C4 Sc1 Sr1 (C2/m) was studied in PET-OMat-S (machine-learned potential) (remark: without LO-TO splitting), where its highest zone-center phonon frequency equals 1711 cm-1.

Co2 Rh1 Ta1 (P4/mmm) was studied in r²SCAN+rVV10 (remark: without LO-TO splitting), where its highest zone-center phonon frequency equals 271 cm-1.

V3Mn3Sn2 (Amm2) was studied in SevenNet-l3i5 (machine-learned potential) (remark: without LO-TO splitting), where its highest zone-center phonon frequency equals 297 cm-1.

Within PET-OMat-S (machine-learned potential), Ba1 Bi2 Pd2 (P4/mmm) (remark: without LO-TO splitting) is found to have a highest zone-center phonon frequency of 153 cm-1.

Al1 N3 Sc2 (P3̄m1) (under uniaxial strain of -0.8% in the [0001] direction) was studied in GGA-PBEsol (remark: without LO-TO splitting), where its highest zone-center phonon frequency equals 701 cm-1.

Within SevenNet-l3i5 (machine-learned potential), TiSiC2 (P63mc) (-1.5% uniaxial strain along [1-100]) (remark: without LO-TO splitting) is found to have a highest zone-center phonon frequency of 789 cm-1.

magnesite (MgCO3) (R-3c) (+2.4% uniaxial strain along [11-20]) was studied in GGA-PBE (remark: without LO-TO splitting), where its highest zone-center phonon frequency equals 1412 cm-1. In experiments on unstrained MgCO3 (R-3c), the highest zone-centre phonon is 1446 cm⁻¹ (single crystal, Raman).

Within MACE-MPA-0 (machine-learned potential), Ag2 Bi1 (P6/mmm) (remark: without LO-TO splitting) is found to have a highest zone-center phonon frequency of 132 cm-1.

Within GGA-PBEsol, zinc-blende Si₀.₅Ge₀.₅ (remark: without LO-TO splitting) is found to have a highest zone-center phonon frequency of 410 cm-1. Experimentally, Si0.5Ge0.5 (diamond-type random alloy, Fd-3m) has a highest zone-centre phonon of 490 cm⁻¹ (film, 300 K, Raman scattering).

Within PET-OMAD-S (machine-learned potential), Ba1 Cl1 F1 (F4̄3m) (remark: without LO-TO splitting) is found to have a highest zone-center phonon frequency of 198 cm-1.

Cd1 Hg1 S3 Zn1 (P3m1) (biaxially strained by +1% in the (0001) plane) was studied in GGA-PBE (remark: without LO-TO splitting), where its highest zone-center phonon frequency equals 303 cm-1.

Within SevenNet-0+D3(BJ) (machine-learned potential), tetragonal AgI (P4/nmm) (remark: without LO-TO splitting) is found to have a highest zone-center phonon frequency of 121 cm-1. Measurements on AgI (P63mc) find a highest zone-centre phonon of 112 cm⁻¹ (nanostructure, Raman scattering).

Within PET-OMat-S (machine-learned potential), Cl3 Cs1 Cu2 (Cmcm) (remark: without LO-TO splitting) is found to have a highest zone-center phonon frequency of 279 cm-1.

Within GGA-PBEsol, RuFe2Pt (P4/mmm) (remark: not the ground state; without LO-TO splitting) is found to have a highest zone-center phonon frequency of 223 cm-1.

Within PET-OMAD-S (machine-learned potential), S3 W1 (Pm3̄m) (+2.4% biaxial (111) strain at constant perpendicular cell length) (remark: without LO-TO splitting) is found to have a highest zone-center phonon frequency of 347 cm-1.

Mg4TiN4 (P-43m) (on the lattice of Mg4ZrN4) was studied in GGA-PBE (remark: without LO-TO splitting), where its highest zone-center phonon frequency equals 560 cm-1.

O8 Si2 Sn1 Ti1 (Cmmm) was studied in r²SCAN (remark: without LO-TO splitting), where its highest zone-center phonon frequency equals 869 cm-1.

Ga5AlNAs5 (Pm) was studied in GFN1-xTB (tight binding) (remark: without LO-TO splitting), where its highest zone-center phonon frequency equals 387 cm-1.

Within MACE-MPA-0 (machine-learned potential), TaWCrP3 (P3m1) (remark: without LO-TO splitting) is found to have a highest zone-center phonon frequency of 288 cm-1.

Within r²SCAN, CdPbSeTe (Pmm2) (remark: without LO-TO splitting) is found to have a highest zone-center phonon frequency of 157 cm-1.

ordered Al₀.₅In₀.₅CuO₂ (P2/m) was studied in MACE-MPA-0 (machine-learned potential) (remark: without LO-TO splitting), where its highest zone-center phonon frequency equals 655 cm-1.

Li2PdAl (F-43m) was studied in PET-MAD-S 1.6 (machine-learned potential) (remark: without LO-TO splitting), where its highest zone-center phonon frequency equals 434 cm-1.

Ir1 O2 (P4₂/mnm) was studied in r²SCAN (remark: without LO-TO splitting), where its highest zone-center phonon frequency equals 754 cm-1. When Ir1 O2 (P42/mnm) is measured, the highest zone-centre phonon is 752 cm⁻¹ (rutile, Raman scattering).

Within GGA-PBEsol, a sheet of WSSe (+1.5% biaxial strain in its plane) (remark: without LO-TO splitting) is found to have a highest zone-center phonon frequency of 412 cm-1.

Within MACE-MPA-0 (machine-learned potential), Al2 O6 Sc1 Y1 (P3̄m1) (remark: without LO-TO splitting) is found to have a highest zone-center phonon frequency of 790 cm-1.

A two-dimensional structure of B1 N1 was studied in GGA-PBE (remark: without LO-TO splitting), where its highest zone-center phonon frequency equals 1341 cm-1.

Co1 Ni2 Pt1 (R3̄m) was studied in PET-OMat-S (machine-learned potential) (remark: without LO-TO splitting), where its highest zone-center phonon frequency equals 283 cm-1.

Within PET-OMat-S (machine-learned potential), Co7 Rh1 (Fmmm) (remark: without LO-TO splitting) is found to have a highest zone-center phonon frequency of 253 cm-1.

ordered Hf₀.₅Zr₀.₅NbSe₄ (P2/m) was studied in MACE-MPA-0 (machine-learned potential) (remark: without LO-TO splitting), where its highest zone-center phonon frequency equals 204 cm-1.

Within GGA-PBE, a two-dimensional structure of Se1 Te1 W1 (remark: without LO-TO splitting) is found to have a highest zone-center phonon frequency of 273 cm-1.

Within SevenNet-l3i5 (machine-learned potential), Au2S3I (R-3m) (remark: without LO-TO splitting) is found to have a highest zone-center phonon frequency of 300 cm-1.

Al2 Ba1 Nb2 O12 Pb3 (I4mm) was studied in GGA-PBEsol (remark: without LO-TO splitting), where its highest zone-center phonon frequency equals 886 cm-1.